{"compound": "HfSSe", "system": "isolated sheet", "method": "HSE06 hybrid DFT", "EA [eV]": 4.82}
{"compound": "Ba₂ZrTiO₆", "space_group": "P4/mmm", "system": "+3.6% shear strain between [100] and [001]", "method": "DFT (PBEsol)", "mean NN distance [Å]": 2.162, "shortest center-to-vertex distance in the O coordination polyhedron [Å]": 1.937, "maximum first-shell O–neighbour separation r_max [Å]": 2.128}
{"compound": "WMo₃S₄Te₄", "space_group": "Pm", "system": "+1.5% biaxial strain in the (001) plane", "method": "HSE06@PBE", "theoretical smallest direct gap [eV]": 1.616}
{"compound": "CsGaOSe", "space_group": "Pmm2", "system": "at 1 GPa", "method": "DFT-LDA", "theoretical bandgap energy [eV]": 0.00}
{"compound": "w-BN", "space_group": "P63mc", "method": "PBE+D3(BJ)", "remark": "without LO-TO splitting", "top zone-centre optical mode [cm⁻¹]": 1121, "experimental value": "BN (hexagonal, AA' stacking, P63/mmc): highest zone-centre phonon 1366 cm⁻¹ (Raman spectroscopy)"}
{"compound": "In₂GaAlS₆", "space_group": "Cm", "method": "DFT (PBEsol)", "density [g/cm³]": 3.955, "mean NN distance [Å]": 2.382, "cell length a [Å]": 13.06, "lattice constant b [Å]": 3.653, "length of lattice vector c [Å]": 10.01, "lattice angle β of the conventional cell [degrees]": 114.1}
{"compound": "Cu₃Ni", "space_group": "I4/mmm", "system": "+2% uniaxial strain along [100], other dimensions held", "method": "r2SCAN meta-GGA", "mean carrier speed at the Fermi energy [10⁵ m/s]": 5.840, "E_strained − E_unstrained [meV per atom]": 2.733, "uniaxial normal stress (compression negative) [GPa]": 4.291}
{"compound": "RbNaH₂O₂", "space_group": "Pm", "system": "+2% biaxial strain in the (001) plane", "method": "DFT (PBE)", "remark": "doubtful", "maximum first-shell Rb–neighbour separation r_max [Å]": 3.604}
{"compound": "TlBiTeSe", "space_group": "C2/m", "method": "DFT (PBE)", "atomic volume [Å³ per atom]": 33.3}
{"compound": "MgSc₂Ga₂", "space_group": "P4/mbm", "system": "+1.5% biaxial strain in the (001) plane", "method": "SCAN", "D(E) averaged from about 0.2 eV below to about 0.2 eV above E_F [states/eV per atom]": 0.693, "direction-averaged in-plane stress σ_ip (positive for tension) [GPa]": 0.760}
{"compound": "Ag2ClBr", "space_group": "R-3m", "method": "DFT-LDA", "theoretical bandgap energy [eV]": 0.44}
{"compound": "Na₂TaNbO₆", "space_group": "R3", "system": "-1% biaxial strain in the (0001) plane", "method": "HSE06@PBE", "theoretical bandgap energy [eV]": 6.27}
{"compound": "TaCo₆Ge₆", "space_group": "P6/mmm", "method": "DFT-LDA", "atomic volume [Å³ per atom]": 12.3}
{"compound": "SiSn", "space_group": "Fm3̄m", "method": "revTPSS", "remark": "doubtful: it includes the strain energy of another functional's geometry", "energy relative to the C222 phase [meV per atom]": 66.17}
{"compound": "SbAlP2", "space_group": "R3m", "method": "MACE-MPA-0 (machine-learned potential)", "atomic volume [Å³ per atom]": 26.1}
{"compound": "Li₄H₃O₃Cl", "space_group": "P2₁/m", "method": "DFT (PBE)", "density [g/cm³]": 1.509, "mean NN distance [Å]": 1.460, "cell length a [Å]": 5.410, "lattice constant b [Å]": 7.433, "length of lattice vector c [Å]": 6.273, "lattice angle β of the conventional cell [degrees]": 94.52}
{"compound": "Sn2S3Se", "system": "sheet, +3% biaxial strain in its plane", "method": "DFT (PBEsol)", "E_strained − E_unstrained [meV per atom]": 17.81, "mean in-plane stress (σ_xx + σ_yy)/2 (negative in compression) [N/m]": 2.304}
{"compound": "HfTiN", "space_group": "Pmn2₁", "system": "+1.6% uniaxial strain along [010]", "method": "r2SCAN meta-GGA", "atomic volume [Å³ per atom]": 13.9}
{"compound": "B20 CoSi", "space_group": "P213", "system": "+1.5% biaxial strain in the (111) plane, other dimensions held", "method": "GFN1-xTB (tight binding)", "E_strained − E_unstrained [meV per atom]": 6.642, "direction-averaged in-plane stress σ_ip (positive for tension) [GPa]": 5.902}
{"compound": "ZrTi₃N₄", "space_group": "R3̄m", "system": "-0.8% biaxial strain in the (0001) plane", "method": "DFT (PBE)", "D(E) averaged from about 0.2 eV below to about 0.2 eV above E_F [states/eV per atom]": 0.385}
{"compound": "platinum diselenide (PtSe₂)", "system": "isolated sheet, on the lattice of PtS2", "method": "DFT (PBEsol)", "VBM depth below vacuum [eV]": 5.28}
{"compound": "magnesium tin nitride (MgSnN₂)", "space_group": "R3m", "system": "on the lattice of MgGeN2", "method": "PET-MAD-S 1.6 (machine-learned potential)", "minimum optical phonon frequency ω_min at the Γ point (imaginary modes negative) [cm⁻¹]": 97.09}
{"compound": "manganese telluride (MnTe)", "space_group": "P6₃/mmc", "system": "+2.25% shear strain between [0001] and [11-20]", "method": "DFT (PBEsol)", "remark": "doubtful", "D(E) averaged from about 0.2 eV below to about 0.2 eV above E_F [states/eV per atom]": 0.342}
{"compound": "Zn₂SeTe", "space_group": "P3m1", "method": "DFT (PBE)", "remark": "without LO-TO splitting", "top zone-centre optical mode [cm⁻¹]": 197}